- tetragonal ThRuAsN (space group #129): r2SCAN shear modulus 55 GPa, Young's modulus 143 GPa
- rhombohedral Ag3In3Al (space group #148): r2SCAN volume 22 Å³/atom
- rhombohedral La2BiTe (space group #166), (10-17) surface plane: r2SCAN+rVV10 work function 3.1 eV
- Hf3C2O (space group P-3m1): r2SCAN density 12.90 g/cm³, energy above competing phases 68 meV/atom, cohesive energy 7.89 eV/atom, states at Fermi level 0.23 per eV per atom
- Rb2In2B2P4O16(OH)2 (space group P-1): QSGW least direct gap by QSGW 9.39 eV
- FeSi2 (space group Cmce): PBEsol density 5.10 g/cm³, energy above competing phases -90 meV/atom [observed: density = 4.93 g/cm³ (298 K, pycnometric)]
- tetragonal LiIrSn4 (space group #140): r2SCAN volume 21 Å³/atom [observed: volume = 20.35 Å³/atom (diffraction)]
- Mg31Ru32AlP32 (space group Cm): r2SCAN formation energy -0.7 eV/atom
- cubic PbZn26S27 (space group #216): r2SCANh magnetic moment 0.0 μB/atom
- monoclinic CaV2O6 (space group #12), (20-1) surface plane: r2SCAN (remark: on (20−1), nearest to O) barrier to splitting adsorbed H2 in r2SCAN 1.96 eV, barrier to splitting gaseous H2 in r2SCAN 1.839 eV, energy of H2's fragments side by side in r2SCAN 0.44 eV, transition-state energy for splitting H2 in r2SCAN 1.84 eV
- orthorhombic Sr2Mn2O5 (space group #55): r2SCAN+rVV10 formation energy -2.7 eV/atom
- orthorhombic CoGaAl (space group #62): r2SCAN spin polarisation of the current, negative for the minority spin 0.00 %, lowest plasma frequency of any direction 2.85 eV, highest plasma frequency of any direction 4.69 eV, resistivity times mean free path 16.0 10⁻¹⁶ Ω m², resistivity times mean free path, along the best axis 9.3 10⁻¹⁶ Ω m², resistivity times mean free path, along the worst axis 28.8 10⁻¹⁶ Ω m²
- rhombohedral AgInSe2 (space group #166), (10-14) surface plane: r2SCAN surface energy 0.2 J/m2
- monazite-type SrSeO4: r2SCAN density 4.38 g/cm³, energy above competing phases -141 meV/atom, cohesive energy 4.47 eV/atom [observed: density = 4.25 g/cm³]
- MgInGaTe4 (space group I-4), (102) surface: r2SCAN+rVV10 surface energy 0.5 J/m2
- triclinic V5C2 (space group #2): r2SCAN volume 11 Å³/atom
- tetragonal SiSe2 (space group #137): HSE06+D3 formation energy -0.5 eV/atom [observed: SiSe2 (phase not stated): formation enthalpy = -177.6 kJ/mol, or -0.6136 eV/atom (single crystal, 298.15 K, fluorine combustion calorimetry)]
- orthorhombic HfZr2 (space group #63): r2SCAN bulk modulus 100 GPa
- L11 AgSbTe2: r2SCAN+rVV10 volume 28 Å³/atom [observed: AgSbTe2 (P4/mmm): volume = 27.91 Å³/atom (293 K, diffraction)]
- tetragonal YAgSnSb (space group #129), (103) surface plane: r2SCAN work function 4.3 eV
- orthorhombic KCuO2 (space group #63): HSE06 calculated least direct gap 3.35 eV
- cubic GaZr3N4 (space group #221): r2SCAN+rVV10 formation energy -1.5 eV/atom
- triclinic Mg8Zn3SnTe12 (space group #1): r2SCAN+rVV10 density 4.34 g/cm³, energy above competing phases 56 meV/atom, cohesive energy 3.00 eV/atom
- alpha-NaFeO2-type SrHfN2: r2SCAN calculated least direct gap 1.23 eV
- tetragonal NdGaSb2 (space group #122), (110) surface plane: r2SCAN surface energy 0.7 J/m2
- rhombohedral ordered CdTe0.2Se0.8 (space group #160), (11-23) surface plane: r2SCAN surface energy 0.4 J/m2
- wurtz-stannite Cu2CdSiSe4: r2SCAN+rVV10 flatness of the equilibrium shape 1.44, share of the equilibrium shape on its main form of face 42 %, mean surface energy of the equilibrium shape 0.45 J/m², formation energy of a 5 nm particle -0.371 eV per atom
- hexagonal KInMo6S6 (space group #174): r2SCAN magnetic moment 0.0 μB/atom
- AlB2-type TiB2 (space group P6/mmm): RPA on RPBE's orbitals, for r2SCAN's lowest face surface energy by the RPA 3.45 J/m²
- orthorhombic MgOsO4 (space group #65): a learned potential, on slabs that it relaxed and DFT didn't mean surface energy of the equilibrium shape, from slabs that a learned potential relaxed and DFT didn't 1.146 J/m², share of the equilibrium shape on its main form of face, from slabs that a learned potential relaxed and DFT didn't 37 %, flatness of the equilibrium shape, from slabs that a learned potential relaxed and DFT didn't 1.05, elongation of the equilibrium shape, from slabs that a learned potential relaxed and DFT didn't 1.22, sphericity of the equilibrium shape, from slabs that a learned potential relaxed and DFT didn't 0.93
- Mn3Fe (space group Pmmm), (110) surface: r2SCAN adsorption energy of O by r2SCAN -1.43 eV, adsorption energy of N by r2SCAN -1.33 eV, adsorption energy of N less that of O by r2SCAN 0.098 eV
- monoclinic Ag2ZnGeTeS3 (space group #8), (110) surface plane: r2SCAN surface energy 0.4 J/m2